First-principles data

## CaYSe2F [P4/nmm, #129], neutral vacant F site, 30 atoms per supercell
DFT-HSE06 results
calculated largest energy gap near the Fermi level: 0.603 eV
calculated highest occupied to lowest unoccupied eigenvalue gap: 0.000 eV

## PtAgO2 [P2/m, #10]
DFT-HSE06 results
calculated largest energy gap near the Fermi level: 1.579 eV
calculated highest occupied to lowest unoccupied eigenvalue gap: 1.579 eV

## NaLiBa2H6 [P4/mmm], neutral Ba-on-Li antisite, 40-atom cell
DD-RSH-CAM results
calculated largest energy gap near the Fermi level: 2.520 eV
calculated highest occupied to lowest unoccupied eigenvalue gap: 0.838 eV
total magnetization of the cell: 1 Bohr magnetons
largest on-site spin moment: 0.066 Bohr magnetons

## CuGaSnSe4 [I-4, #82], neutral Ga-on-Sn antisite defect, 35 atoms per supercell
DFT-HSE06 results
calculated largest energy gap near the Fermi level: 1.476 eV
calculated highest occupied to lowest unoccupied eigenvalue gap: 0.000 eV
experiment: undoped CuGaSnSe4 (tetragonal): band gap 1.42 eV

## delafossite ScCuO2 [R-3m], Ga substituting for Sc, 1 in 7
PBEsol+SOC results
calculated largest energy gap near the Fermi level: 2.242 eV
calculated highest occupied to lowest unoccupied eigenvalue gap: 2.242 eV
experiment: undoped ScCuO2 (3-layer polytype, R-3m): optical gap 3.88 eV (powder, UV-vis absorption spectra)

## ordered MoS1.25Se0.5Te0.25, isolated sheet
r2SCAN+rVV10 results
calculated largest energy gap near the Fermi level: 1.702 eV
calculated highest occupied to lowest unoccupied eigenvalue gap: 1.702 eV

## CaGe2O5 [Pbam], Cd substituting for Ca, 1 in 4
DFT-HSE06 results
calculated largest energy gap near the Fermi level: 4.556 eV
calculated highest occupied to lowest unoccupied eigenvalue gap: 4.556 eV

## NbW4S5Se5, Bi substituting for Se (site 1 of 5) in a sheet, 1 in 10
DFT-PBEsol results
calculated largest energy gap near the Fermi level: 1.305 eV
calculated highest occupied to lowest unoccupied eigenvalue gap: 0.000 eV

## α-Ga2O3
r2SCAN+rVV10 results
calculated largest energy gap near the Fermi level: 3.514 eV
calculated highest occupied to lowest unoccupied eigenvalue gap: 3.514 eV
experiment: band gap 5.1 eV (α, corundum)

## ordered In0.2Ga0.8P0.6As0.4 [I-4m2, #119]
DFT-HSE06 results
calculated largest energy gap near the Fermi level: 1.678 eV
calculated highest occupied to lowest unoccupied eigenvalue gap: 1.678 eV

## BaRhO6I [P312, #149]
TM results
calculated largest energy gap near the Fermi level: 1.878 eV
calculated highest occupied to lowest unoccupied eigenvalue gap: 1.878 eV

## CoC14N2H18O5 [Pm], F substituting for O (site 1 of 5), 1 in 5
DFT-HSE06 results
remark: doubtful
calculated largest energy gap near the Fermi level: 2.002 eV

## hexagonal InGaO3, Mo replacing In, on 1 of 6 sublattice sites
DFT-r2SCAN results
calculated largest energy gap near the Fermi level: 1.834 eV
calculated highest occupied to lowest unoccupied eigenvalue gap: 0.000 eV
experiment: undoped InGaO3 (β-Ga2O3 type, C2/m): band gap 3.3 eV (approximate)

## FrSrF3 [Pm-3m], neutral Sr vacancy, 35-atom cell
HSE12s results
calculated largest energy gap near the Fermi level: 7.420 eV
calculated highest occupied to lowest unoccupied eigenvalue gap: 0.000 eV
total magnetization of the cell: 2 Bohr magnetons
largest on-site spin moment: 0.302 Bohr magnetons

## ordered InP0.625As0.375 [P3m1, #156]
DFT-HSE06 results
calculated largest energy gap near the Fermi level: 0.942 eV
calculated highest occupied to lowest unoccupied eigenvalue gap: 0.942 eV

## KTl4Br5 [Immm, #71], Cl replacing Br (site 1 of 3), on 1 of 15 sublattice sites
DFT-PBEsol results
remark: doubtful: it relaxed to a cell whose proportions differ from the given one's by over 8%
calculated largest energy gap near the Fermi level: 2.237 eV
calculated highest occupied to lowest unoccupied eigenvalue gap: 2.237 eV

## α-Li2O, Se replacing Li, on 1 of 16 sublattice sites
DFT-HSE06 results
calculated largest energy gap near the Fermi level: 2.525 eV
calculated highest occupied to lowest unoccupied eigenvalue gap: 1.145 eV
total magnetization of the cell: 1 Bohr magnetons
largest on-site spin moment: 0.274 Bohr magnetons
experiment: undoped Li2O (Fm-3m): band gap 8.0 eV (single crystal)

## In6N5As [Cm, #8], neutral vacant N site (site 3 of 3), 36 atoms per supercell
r2SCAN+D4 results
calculated largest energy gap near the Fermi level: 0.533 eV
calculated highest occupied to lowest unoccupied eigenvalue gap: 0.000 eV

## LiVN2 [I-42d]
DFT-HSE06 results
calculated largest energy gap near the Fermi level: 2.325 eV
calculated highest occupied to lowest unoccupied eigenvalue gap: 2.325 eV

## Zn2HfO4 [C2/m, #12]
DFT-HSE06 results
calculated largest energy gap near the Fermi level: 4.548 eV
calculated highest occupied to lowest unoccupied eigenvalue gap: 4.548 eV

## ordered In0.375Ga0.375Al0.25N [C222, #21]
DSH results
calculated largest energy gap near the Fermi level: 2.630 eV
calculated highest occupied to lowest unoccupied eigenvalue gap: 2.630 eV

## SnGe6Se3Te4 [Cm, #8]
optB88-vdW results
calculated largest energy gap near the Fermi level: 0.342 eV
calculated highest occupied to lowest unoccupied eigenvalue gap: 0.342 eV

## BaMg2Sb2 [C2/c, #15], neutral O in an interstitial position, 40 atoms per supercell
DFT-r2SCAN results
calculated largest energy gap near the Fermi level: 1.182 eV
calculated highest occupied to lowest unoccupied eigenvalue gap: 1.182 eV

## pyrite-type SnO2 [Pa-3], Mo substituting for Sn, 25% Mo
AM05 results
calculated largest energy gap near the Fermi level: 1.040 eV
calculated highest occupied to lowest unoccupied eigenvalue gap: 0.098 eV
experiment: undoped SnO2 (tetragonal, P42/mnm): band gap 3.6 eV

## ordered Mg0.5Zn0.5Ga2O4 [R3m, #160], neutral Zn-on-Mg antisite defect, 56 atoms per supercell
evGW0@r2SCAN results
calculated largest energy gap near the Fermi level: 4.562 eV
calculated highest occupied to lowest unoccupied eigenvalue gap: 4.562 eV
experiment: undoped Mg0.5Zn0.5Ga2O4 (alloy, Fd-3m): band gap 4.75 eV (optical absorption)

## Ca2LaFeO6 [R-3, #148]
DD-r2SCANH results
remark: not the ground state
calculated largest energy gap near the Fermi level: 2.325 eV
calculated highest occupied to lowest unoccupied eigenvalue gap: 2.325 eV
largest on-site spin moment: 2.792 Bohr magnetons

## ramsdellite TiO2 [Pnma, #62], Ca replacing Ti, 6.25% Ca doping
DFT-PBEsol results
remark: doubtful: the moment doesn't fit the electron count, so bands are partly filled on this k-mesh
calculated largest energy gap near the Fermi level: 2.518 eV
calculated highest occupied to lowest unoccupied eigenvalue gap: 0.000 eV
experiment: TiO2 (TiO2(B)): band gap 3.0 eV (n-type)

## Sr2Sn3O8 [C2/m, #12]
ωB97X results
calculated largest energy gap near the Fermi level: 8.940 eV
calculated highest occupied to lowest unoccupied eigenvalue gap: 8.940 eV

## Na4HF3 [Pm-3m], Li substituting for Na (next to 4 F and 2 H), 1 in 16
v2-sregTM results
calculated largest energy gap near the Fermi level: 5.342 eV
calculated highest occupied to lowest unoccupied eigenvalue gap: 5.342 eV

## Ca2Al2O5 [Fmmm, #69]
PBEsol+D3(BJ) results
calculated largest energy gap near the Fermi level: 3.508 eV
calculated highest occupied to lowest unoccupied eigenvalue gap: 3.508 eV

## PbBi2S4 [R-3m, #166], neutral Pb-on-Bi antisite defect, 28 atoms per supercell
rVV10 results
calculated largest energy gap near the Fermi level: 0.622 eV
calculated highest occupied to lowest unoccupied eigenvalue gap: 0.000 eV

## InGaAlSb3 [Pm], Sn substituting for Sb (next to 2 Al, 1 Ga and 1 In), 1 in 12
mBEEF results
calculated largest energy gap near the Fermi level: 0.290 eV
calculated highest occupied to lowest unoccupied eigenvalue gap: 0.000 eV